DFT results

- CsIrO<sub>4</sub> (C2/c, #15): r2SCAN shifted to the HSE06 gap long-wavelength refractive index 2.12, optical permittivity ε<sub>opt</sub> 4.51, index of refraction at 589 nm 2.27, long-wavelength refractive-index anisotropy 0.396, optical anisotropy Δn (589 nm) 0.469, direct-transition absorption onset at α = 1 × 10⁴ cm⁻¹ 2.02 eV
- HfTiMoRh (F-43m, #216): r2SCAN Fermi-level density of states 0.77 per eV per atom
- Y<sub>2</sub>IrCu<sub>3</sub>Ga<sub>4</sub> (P-4m2, #115): r2SCAN calculated bandgap energy 0.00 eV
- Na<sub>2</sub>CoAuH<sub>6</sub> (P-3m1, #164): r2SCAN V/N 11.0 Å3/atom
- scheelite-type LuVO<sub>4</sub>: HSE06 calculated bandgap energy 4.18 eV [measured: LuVO4 (I41/amd): band gap = 3.79 eV (normal-incidence reflectance maximum)]
- RbCuPuTe<sub>2</sub>Se (P2<sub>1</sub>/m, #11): r2SCAN+rVV10 magnetization M 0.00 μ_B/atom
- TiV<sub>12</sub>Mo<sub>6</sub> (P-1, #2): r2SCAN average partial charge on titanium by Bader partitioning 0.95 e, average partial charge on vanadium by Bader partitioning 0.31 e, average partial charge on molybdenum by Bader partitioning -0.78 e
- Sr<sub>2</sub>LaZn<sub>6</sub> (P6/mmm, #191): r2SCAN bulk modulus 45 GPa